First-principles data

HfZrSe4 (I-4m2), -3% uniaxial strain along [001] | PET-OMat-S+D3(BJ) (machine-learned potential) (remark: without LO-TO splitting) | maximum zone-center phonon frequency (no LO-TO splitting) 218 cm^-1
indium vanadate (InVO4) (I4_1/a) | MACE-MPA-0 (machine-learned potential) | average volume per atom 11.5 Å^3/atom; vs experimental value: InVO4 (Cmcm): volume 13.53 Å³/atom (diffraction)
Ni5PtCoFe (P4/mmm), ε_[110] = +1.2%, uniaxial | PBE | average transverse strain -0.349 %
SrMnO3 (Pm-3m) | PBE (remark: not the ground state) | average volume per atom 11.3 Å^3/atom; vs experimental value: SrMnO3 (P63/mmc): volume 11.64 Å³/atom (diffraction)
bismuth(III) sulfide (Bi2S3), free-standing 2D crystal, fixed Bi2Se3 cell | r2SCAN+D3(BJ) | calculated band gap Eg 1.49 eV
CuAu-I-type Ga2SbAs | AM05 | average volume per atom 25.7 Å^3/atom
Zn3CdS3Te (P3m1) | HSE06@PBE | calculated band gap Eg 1.03 eV
SnInCu (Cm) | PBEsol | electronic DOS in a window of about ±0.2 eV centered on the Fermi energy 0.341 states/eV per atom | average electron speed at the Fermi level 10.99 10⁵ m/s
Ti2ZrSe6, sheet | PET-OMAD-S (machine-learned potential) | E_f -1.18 eV per atom
orthorhombic lanthanum titanium trioxide, (001) in-plane biaxial strain of -1.5% | PBEsol | maximum first-shell bond length around oxygen 1.999 Å | out-of-plane strain normal to (001) 1.631 %
lithium scandate (LiScO2) (P4_12_12), fixed LiAlO2 cell | optB88-vdW | calculated minimum direct band gap 4.479 eV
Li2PdAg (Fm-3m) | r2SCAN (remark: without LO-TO splitting) | maximum zone-center phonon frequency (no LO-TO splitting) 410 cm^-1
Ga8PAs6Sb (Pmm2) | HSE06@PBE | calculated minimum direct band gap 1.102 eV
Mo3WS8 (Imm2), (010) in-plane biaxial strain of -0.5% | PET-OMat-S+D3(BJ) (machine-learned potential) | average volume per atom 17.4 Å^3/atom
ReTiS2Se2 (Pm), (001) plane strained biaxially by +2%, remaining dimensions unchanged | LDA | electronic DOS in a window of about ±0.4 eV centered on the Fermi energy 0.524 states/eV per atom
cubic SrRuO3 (Pm-3m), at 7.5 GPa | PBE | a 3.908 Å | crystallographic density Dx 6.583 g cm⁻³ | avg. NN distance rNN 2.116 Å | minimum distance from Sr to its nearest neighbors 2.764 Å | maximum first-shell bond length around strontium 2.764 Å | volume strain εV -4.075 %; vs experimental value: SrRuO3 (orthorhombic perovskite, Pnma) at ambient pressure: density 6518 kg/m³